At the DFT (r2SCAN) level, Au14Ba13Bi14 in P-3, No. 147 shows a shear modulus of 21 GPa and a Young's modulus of 54 GPa.
At the a learned potential, on slabs that it relaxed and DFT didn't level, Cs2Cu4S12Te3 in R3, No. 146 shows a mean surface energy of the equilibrium shape, from slabs that a learned potential relaxed and DFT didn't of 0.12 J/m², a share of the equilibrium shape on its main form of face, from slabs that a learned potential relaxed and DFT didn't of 65 %, a flatness of the equilibrium shape, from slabs that a learned potential relaxed and DFT didn't of 1, an elongation of the equilibrium shape, from slabs that a learned potential relaxed and DFT didn't of 1.3 and a sphericity of the equilibrium shape, from slabs that a learned potential relaxed and DFT didn't of 0.88.
According to hybrid DFT (HSE06), CaCu2O4Ti in P2/c, No. 13 has a volume of 13 Å³ per atom.
According to hybrid DFT (HSE06), Mo2Sn30Ge15Si15Sb2 in P1 has a calculated band gap of 0.4 eV.
According to hybrid DFT (HSE06), Na3Ga3Sb4 in I-43d has a calculated least direct gap of 0.75 eV and a calculated band gap with spin-orbit coupling of 0.31 eV.
According to hybrid DFT (HSE06), YGG (Ga5O12Y3) has a calculated least direct gap of 5.36 eV, a calculated band gap with spin-orbit coupling of 5.35 eV, a density of 5.79 g/cm³ and an energy above competing phases of -49 meV/atom. In experiments on it, the optical gap is 5.93 eV (8 K, host exciton peak), the optical gap is 5.5 eV (295 K, absorption onset) and the density is 5.79 g/cm³ (single crystal).
According to r²SCAN+rVV10, KHf12B16Bi7 in Pm has a shear modulus of 43 GPa and a Young's modulus of 104 GPa.
At the DFT (r2SCAN) level, a (130)-oriented surface of AsCs2CuSe4 in I-4, No. 82 shows a surface energy of 0.2 J/m².
At the two-component LDA level, Aurivillius-phase BaBi4O15Ti4 in Cmc21, No. 36 shows a positron lifetime in the perfect crystal of 175 ps.
According to DFT (r2SCAN), a (001)-oriented surface of Au2Y in I4/mmm, No. 139 (slab: large) has an adsorption energy of H by r2SCAN of -0.19 eV, an adsorption energy of S by r2SCAN of -1.93 eV and an adsorption energy of H less that of S by r2SCAN of 1.74 eV.
At the r²SCAN+rVV10 level, the (100) surface of Zn2SiSe4 in I-4 shows a surface energy of 0.6 J/m².
According to r²SCANh, AsGe in C2/m, No. 12 has a calculated least direct gap of 2.32 eV, a calculated band gap with spin-orbit coupling of 1.84 eV, a density of 4.69 g/cm³ and an energy above competing phases of 17 meV/atom. In the lab, AsGe (monoclinic layered, C2/m) shows a band gap of 0.8 eV (single crystal, 77 K, scanning tunnelling spectroscopy). In the lab, AsGe (tetragonal high-pressure phase (distorted NaCl), quenched, I4mm) shows a density of 6.1 g/cm³ (X-ray density).
According to DFT (r2SCAN), Co4LuSi2 in P42/mnm, No. 136 has a volume of 13 Å³ per atom.
According to DFT (r2SCAN), B2MgSi in P42/mmc, No. 131 has a magnetic moment of 0.0 μB per atom.
According to HSE06+D3, CuF48N8O16P7 in Cmmm, No. 65 has a magnetic moment of 0.0 μB per atom.
According to DFT (LDA), CoGe2Ni4Zn4 in Immm, No. 71 has a volume of 12 Å³ per atom.